Computed values

| Crystal | Space group | Case | Functional | Remark | Result | measured |
|---|---|---|---|---|---|---|
| 3R-MoSSe | R3m | -1.5% biaxial strain in the (0001) plane | HSE06+D3(BJ) | - | computed smallest valence-to-conduction band gap at the same k-point 2.246 eV | - |
| magnesite (magnesium carbonate) | R-3c | at 5 GPa | optPBE-vdW | - | computed smallest valence-to-conduction band gap at the same k-point 5.620 eV | - |
| Cd5SeTe4 | I-4m2 | - | DFT-r2SCAN | - | computed smallest valence-to-conduction band gap at the same k-point 1.054 eV | Cd5SeTe4 (alloy, F-43m): band gap 1.43 eV (photoluminescence) |
| In4GaP5 | I-4 | - | N12-SX | - | computed smallest valence-to-conduction band gap at the same k-point 1.800 eV | Ga0.2In0.8P (alloy, F-43m): band gap 1.54 eV (single crystal, 300 K, direct, absorption) |
| lutetium orthosilicate (Lu2SiO5) | I41/amd | on the lattice of Sc2SiO5 | DFT-r2SCAN | - | computed smallest valence-to-conduction band gap at the same k-point 3.192 eV | unstrained Lu2SiO5 (C2/c): optical gap 6.6 eV (8 K) |
| CaCd2ZnTe4 | R3m | - | PBE0 | - | computed smallest valence-to-conduction band gap at the same k-point 2.457 eV | - |
| MgLa2GeO6 | R-3 | at 5 GPa | GW (G₀W₀@HSE06) | - | computed smallest valence-to-conduction band gap at the same k-point 6.914 eV | - |
| La2SSeH2 | P-3m1 | on the lattice of Y2SSeH2 | DFT-HSE06 | - | computed smallest valence-to-conduction band gap at the same k-point 3.096 eV | - |
| SnGe4Si | Imm2 | at 4.5 GPa | DFT-HSE06 | - | computed smallest valence-to-conduction band gap at the same k-point 0.679 eV | - |
| Li2AlIrO4 | P2/m | -2% biaxial strain in the (100) plane | DFT-r2SCAN | - | computed smallest valence-to-conduction band gap at the same k-point 2.319 eV | - |
| Sr2ZnNAs | P21/m | on the lattice of Ba2ZnNAs | DFT-HSE06 | - | computed smallest valence-to-conduction band gap at the same k-point 1.020 eV | - |
| titania (TiO2) | Pmmn | - | AM05 | doubtful: it relaxed to a cell whose proportions differ from the given one's by over 8% | computed smallest valence-to-conduction band gap at the same k-point 2.991 eV | TiO2 (anatase, I41/amd): smallest direct gap 3.98 eV (experiment quoted from earlier work) |
| BaCu2GeS4 | P3121 | - | r2SCAN-L | - | computed smallest valence-to-conduction band gap at the same k-point 1.280 eV | band gap 2.47 eV (powder) |
| gallium(II) sulfide (GaS) | R-3m | -1.5% uniaxial strain along [0001] | TASK | - | computed smallest valence-to-conduction band gap at the same k-point 2.834 eV | GaS (3-layer polytype, R-3m): band gap 2.55 eV (film, room-temperature photoluminescence) |
| AgRb2VO4 | I-42m | at 2.5 GPa | DFT-HSE06 | - | computed smallest valence-to-conduction band gap at the same k-point 4.404 eV | - |
| Li2O | Fm-3m | -1% uniaxial strain along [001] | DD-RSH-CAM | doubtful: differences from other cells or methods may come from unequal k-meshes, smearings or other settings | computed smallest valence-to-conduction band gap at the same k-point 9.246 eV | - |
| NaAsTe2 | R3m | - | DD-r2SCANH | - | computed smallest valence-to-conduction band gap at the same k-point 1.559 eV | - |
| K4Na2AsP | P-6m2 | - | DFT-HSE06 | - | computed smallest valence-to-conduction band gap at the same k-point 0.820 eV | - |
| MgGa4O7 | C2/c | - | DFT-r2SCAN | - | computed smallest valence-to-conduction band gap at the same k-point 3.358 eV | - |
| weberite-type La3TaO7 | Cmcm | +1% uniaxial strain along [100], other dimensions held | DFT-PBEsol | - | computed smallest valence-to-conduction band gap at the same k-point 3.605 eV | unstrained La3TaO7 (orthorhombic weberite, Cmcm): band gap 4.6 eV |
| In2AlN3 | Cmc21 | - | HSEsol | - | computed smallest valence-to-conduction band gap at the same k-point 2.018 eV | - |
| β-strontium cyanamide | - | - | DFT-HSE06 | - | computed smallest valence-to-conduction band gap at the same k-point 5.389 eV | - |
| Cd4Pb2SSe5 | P3m1 | on the lattice of Cd4Hg2SSe5 | PBEsol+D3(BJ) | - | computed smallest valence-to-conduction band gap at the same k-point 1.284 eV | - |
| TlCdRhCl6 | P312 | +1% biaxial strain in the (10-10) plane | HISS+SOC | - | computed smallest valence-to-conduction band gap at the same k-point 4.040 eV; strain energy Es 0.543 meV atom⁻¹; direction-averaged in-plane stress σip (positive for tension) 0.301 GPa | - |